Formula; Space group; System; Method; Remark; Result; observed
triclinic K3Na3B2S6; P-1, #2; Sb_S (site 2 of 3), 1 in 12; HSE06@PBE; -; "calculated energy gap between occupied and unoccupied states 1.240 eV; net spin magnetic moment per cell 1 Bohr magnetons; largest atomic spin magnetic moment 0.274 Bohr magnetons"; -
TlGaPAs; R3m; (11-20) surface, 6.2 Å film; DFT (LDA); -; calculated direct band gap 0.496 eV; -
cubic titanium cobalt germanide (Ti4Co7Ge6); Im-3m, #229; -; DFT-PBE; -; cell parameter a 7.658 angstrom; -
trigonal Cd3ZnSe3Te; P3m1, #156; Bi_Te, 1 in 4; DFT-PBEsol; -; substitution energy E_sub 1.80 eV; -
orthorhombic zirconium titanium silicide (ZrTiSi2); Pmn21, #31; (100)-oriented surface, 5.6 Å film; PET-OMAD-S (machine-learned potential); -; surface energy 2.02 J m-2; -
Ga4Te2SeS; -; sheet; PBE+D3(BJ); doubtful; VBM depth below vacuum 5.52 eV; -
rhombohedral manganese bismuth telluride (MnBi2Te4); R-3m, #166; -; DFT (LDA); -; calculated VBM–CBM gap 0.30 eV; band gap 0.17 eV (single crystal, 30 K, infrared interband onset)
trigonal gallium aluminum antimonide (GaAlSb2); P3m1, #156; -; DFT-PBE; -; mean atomic volume 30.1 Å3/atom; -